First-principles data

DFT (r2SCAN) predicts that Al3InGaAs5 (Pm) has an average volume per atom of 23.9 Å³/atom.
hybrid DFT (HSE06) predicts that chalcopyrite CuAlTe₂(110) surface (8.5 Å film) has a calculated band gap of 1.60 eV. In experiments on bulk CuAlTe2 (I-42d), the band gap is 2.06 eV.
DFT-PBE predicts that a neutral gallium-on-indium antisite (next to 4 As) in InGa₃As₂P₂ (Pm) (32-atom cell, from the pure elements) (remark: doubtful: it includes the strain energy of another functional's geometry) has a formation energy E_f of -0.56 eV.
DFT (r2SCAN) predicts that Th₃Si₂ (P4/mbm) has a D(E) averaged from about 0.2 eV below to about 0.2 eV above E_F of 0.793 states/eV per atom.
HSE06@PBE predicts that SnSiO₄(100) surface (I4̄) (5.3 Å film) has a calculated band gap of 4.29 eV.
LAK predicts that NdB₆ (Pm3̄m) has a spin polarization near the Fermi level of 80.81 % and a maximum local spin moment of 3.026 μ_B. In experiments on it, the ordered moment is 1.74 μB (for Nd, roughly).
PET-OMat-S+D3(BJ) (machine-learned potential) predicts that Al₆P₂As₃Sb (Cm) (remark: without LO-TO splitting) has an ω_max(Γ) of 415 cm^-1.
DFT-PBEsol gives Sn₅Ge₁₁ (Pmm2) a D(E) averaged from about 0.4 eV below to about 0.4 eV above E_F of 0.073 states/eV per atom.
PET-OMat-S (machine-learned potential) predicts that a neutral nitrogen vacancy (next to 1 Ge and 2 Si) in GeSi₅N₈ (I4̄) (28-atom cell, from the pure elements) has a formation energy E_f of 3.59 eV.
DFT-PBE gives the (11-20) surface of GaAl2AsSb2 (P3m1) (8.6 Å film) an electron affinity (EA) of 4.03 eV.
DFT-PBEsol predicts that Ga₂AlAs₃ (P3m1) has a lattice constant a of 4.009 Å and a c-axis lattice parameter of 9.813 Å.
SevenNet-0 (machine-learned potential) predicts that ReRu₃(0001) surface (P6₃/mmc) (4.3 Å film) has a specific surface energy of 2.22 J m-2.